DFT results

We ran DFT-PBEsol on IrCo2 (C2/m) and found that its D(E) averaged from about 0.2 eV below to about 0.2 eV above E$_{F}$ is 1.333 states/eV per atom, its degree of spin polarisation around E$_{F}$ is 7.80 % and its largest local spin magnetic moment μ$_{spin}$ is 1.535 Bohr magnetons.
When tetragonal Rb$_{2}$VF$_{2}$Br$_{4}$ (I4/mmm, no. 139) is calculated with MACE-MPA-0+D3(BJ) (machine-learned potential) (remark: doubtful: it relaxed to a cell whose proportions differ from the given one's by over 8%), the cell volume per atom is 29.7 A^3/atom.
When a Sb atom occupying a Te lattice site in orthorhombic Pb$_{2}$SeTe (Pmn2$_{1}$, no. 31) (1 out of 8) is calculated with DFT-HSE06, the calculated maximum gap around the Fermi energy is 0.535 eV and the calculated HOMO-LUMO energy gap ΔE$_{HL}$ is 0.000 eV. Experimentally, undoped PbSe0.5Te0.5 (alloy, Fm-3m) has a band gap of 0.3 eV (300 K, optical gap).
When trigonal Mo$_{3}$VSe$_{7}$Te (P3m1, no. 156) is calculated with rVV10, the D(E) averaged from about 0.4 eV below to about 0.4 eV above E$_{F}$ is 0.221 states/eV per atom, the degree of spin polarisation around E$_{F}$ is -22.53 % and the largest local spin magnetic moment μ$_{spin}$ is 0.921 Bohr magnetons.